First-principles data

Ag9InSn2 (space group P-6m2), -2.4% biaxial strain in the (11-20) plane; PET-OMat-S (machine-learned potential); mean atomic volume: 19.7 Å³/atom
Fe3Ba2O5 (space group P2/m); PBE+U; mean atomic volume: 16.2 Å³/atom
GeSi3O8 (space group Immm), P = 8 GPa; PBE0@PBE; calculated band gap: 7.03 eV
GeS, two-dimensional (2D) nanosheet; LDA (remark: doubtful: it relaxed to a cell whose proportions differ from the given one's by over 8%); E_vac − E_CBM: 3.51 eV
Ni8Ge3Si (space group Pmm2); WC (remark: doubtful: it includes the strain energy of another functional's geometry); formation energy: -0.33 eV atom⁻¹
Ge2Si3C3Sn2 (space group R3m), (0001) in-plane biaxial strain of +1.6%; PBE; mean atomic volume: 17.6 Å³/atom
NbTiCa2O6 (space group P4/mmm); PBEsol; mean atomic volume: 12.0 Å³/atom
ZrSe2 (space group Pca21); PBEsol; calculated band gap: 0.47 eV; vs experiment: ZrSe2 (P-3m1): band gap 1.12 eV (single crystal, optical absorption)
Ge2SSe (space group Pmn21); rVV10; mean atomic volume: 23.6 Å³/atom
Ti3SrBa2O9 (space group P4/mmm), -4.5% strain applied along the [100] axis; r2SCAN; c: 12.05 angstrom; crystal density: 5.872 g/cm3; average nearest-neighbor distance: 2.110 angstrom; shortest bond length from O to its first coordination sphere: 1.896 angstrom; largest O–ligand distance in the first coordination shell: 2.040 angstrom; avg. transverse strain ε_T: 1.259 %
VSeTe (space group P-6m2), -3.6% biaxial strain in the (0001) plane; LDA; calculated band gap: 0.00 eV
TaWGe2Si2 (space group P4mm); PBE; mean atomic volume: 15.1 Å³/atom
PtSTe (space group R3m); WC; DOS near E_F (about ±0.2 eV): 0.613 states/eV per atom; ⟨v_F⟩: 3.345 10⁵ m/s
Hf2PbBaO6 (space group Cm); PBEsol (remark: doubtful: it relaxed to a cell whose proportions differ from the given one's by over 8%); mean atomic volume: 14.3 Å³/atom
AlPSe3 (space group R-3), with the lattice vectors of FePSe3; r2SCAN+rVV10; DOS near E_F (about ±0.2 eV): 0.281 states/eV per atom
MoWTi2Si4 (space group Pm), (001) in-plane biaxial strain of +2%; LDA; mean atomic volume: 14.3 Å³/atom